Computed values

Within PBE, the TaNbC2 (1 0 0) surface (C2/m, no. 12) (15.9 Å thick film) is found to have a computed bandgap energy of 0.00 eV. Within GW (G₀W₀@PBE), Al2TeSe (P-6m2, no. 187) is found to have a computed bandgap energy of 1.57 eV. IrPt3 (Pm-3m, no. 221) was studied in PBEsol, where its computed bandgap energy equals 0.00 eV. lead metastannate (PbSnO3) (R3c, no. 161) was studied in HSE06@PBE, where its computed bandgap energy equals 2.68 eV. In the lab, PbSnO3 (Fd-3m) shows a band gap of 2.8 eV (powder, UV-vis diffuse reflectance). chalcopyrite copper indium disulfide was studied in r2SCAN, where its computed bandgap energy equals 0.26 eV. When it is measured, the band gap is 1.5 eV (chalcopyrite). Within GLLB-SC, a two-dimensional crystal of PbHgSe2 (R3m, no. 160) (layer count 2) is found to have a computed bandgap energy of 0.45 eV. the InGa4PSb4 (0 1 0) surface (Cm, no. 8) (8.6 Å thick film) was studied in PBEsol+D3(BJ), where its computed bandgap energy equals 0.75 eV. the CrCoCu (1 0 0) surface (Imm2, no. 44) (6.2 Å thick film) was studied in optB88-vdW (remark: doubtful), where its computed bandgap energy equals 0.00 eV. Within HSE06, Hg3Zn3Te2SSe3 (P31m) is found to have a computed bandgap energy of 0.62 eV. Within SCAN, the BaBiO2Br (1 0 0) surface (I4mm, no. 107) (8.1 Å thick film) is found to have a computed bandgap energy of 2.27 eV. A (110)-cut slab of aluminium arsenide (AlAs) (approximately 12 Å thick, with Sb on the outermost As sites) was studied in r2SCAN, where its computed bandgap energy equals 0.72 eV. Al3InP2Sb2 (Cm, no. 8) was studied in PBE+D3, where its computed bandgap energy equals 0.83 eV. ScBiAl2O6 (R3) was studied in HSEsol, where its computed bandgap energy equals 4.13 eV. the Fe3NiB2 (1 1 0) surface (Fmm2, no. 42) (7.0 Å thick film) was studied in PBE, where its computed bandgap energy equals 0.00 eV. Within PBEsol, niobium hemicarbide (Nb2C) (P-3m1, no. 164) is found to have a computed bandgap energy of 0.00 eV. Experiment gives NbC0.5 (alloy, orthorhombic) a band gap of 0 eV (a metal, no gap). Within r2SCAN, SiC3O8 (C2, no. 5) is found to have a computed bandgap energy of 7.53 eV. CdAlCrS4 (Imma, no. 74) was studied in WC, where its computed bandgap energy equals 0.96 eV. the cubic zirconium(IV) carbide (0 0 1) surface (14.1 Å thick film) was studied in LDA, where its computed bandgap energy equals 0.00 eV. Within HSE06, the LiCuClBr (11-20) surface (P3m1, no. 156) (5.8 Å thick film) is found to have a computed bandgap energy of 4.19 eV. the MgZn2-type BaMg2 (10-10) surface (5.7 Å thick film) was studied in r2SCAN, where its computed bandgap energy equals 0.00 eV. Ge3Sn3N8 (P-6, no. 174) was studied in HSE06, where its computed bandgap energy equals 2.06 eV. Al2AsSb (P3m1, no. 156) was studied in HSE06@PBE, where its computed bandgap energy equals 0.86 eV. Within PBE, pilsenite (Bi4Te3) (R-3m, no. 166) is found to have a computed bandgap energy of 0.00 eV. Within PBE0@PBE, the (11-20) surface of BaSb2O6 (P-31m) (10.8 Å film) is found to have a computed bandgap energy of 4.63 eV.